Computed values

## Al₂GaYN₄ [P3m1]
PET-OMat-S (machine-learned potential) results
bulk elastic modulus: 150 GPa

## 3C-SiC, biaxially strained by +2% in the (111) plane, cell otherwise fixed
DFT (PBEsol) results
nearest-neighbor distance averaged over all atoms: 1.897 Å
shortest C–neighbor distance in the first coordination shell: 1.897 Å
first-shell C bond distance (max.): 1.918 Å

## LiWO2 [R-3m]
DFT (PBEsol) results
N(EF): 0.208 states/eV per atom
mean Fermi speed: 8.222 10⁵ m/s

## Cd5S3Se2 [R3m], +3% biaxial strain in the (0001) plane
DFT (PBEsol) results
volume per atom: 27.0 Å3/atom

## Hf2ZrTiO8 [I-42m], +2% uniaxial strain along [110]
DFT (PBEsol) results
volume per atom: 10.7 Å3/atom

## MnFePd3Ni3 [P-4m2]
PET-OMat-S (machine-learned potential) results
remark: without LO-TO splitting
maximum zone-center phonon frequency (no LO-TO splitting): 251 cm^-1

## SnTiSe₄ [P3m1], uniaxial [0001] strain of +0.75%
PBE+D3(BJ) results
mean transverse strain ε_trans: -0.088 %

## Zr₂CN [P4/mmm], shear strain of +3.6% between the [110] and [001] directions
MS2 results
D(E) averaged from about 0.4 eV below to about 0.4 eV above EF: 0.251 states/eV per atom
strain energy Es: 8.205 meV per atom
shear stress component: 5.822 GPa

## GaBiS₂Te [Imm2]
DFT (r2SCAN) results
hole eff. mass (directional harmonic avg.): 1.365 m₀

## AlCl₃ [R3̄]
DFT (LDA) results
volume per atom: 20.7 Å3/atom
measured: AlCl3 (C2/m): volume = 22.09 Å³/atom (diffraction)

## VHfO₄ [Cm]
PET-OMat-S (machine-learned potential) results
polycrystalline shear modulus in the Voigt-Reuss-Hill approximation: 51.27 GPa
E_VRH: 136.7 GPa
Poisson's ratio (Voigt–Reuss–Hill average): 0.333
isotropic aggregate VP: 5.856 km s⁻¹
vt (polycrystal): 2.930 km s⁻¹
Debye temperature from elastic wave velocities: 410.0 K

## AuAsF₄ [Cmmm]
rev-vdW-DF2 results
volume per atom: 16.6 Å3/atom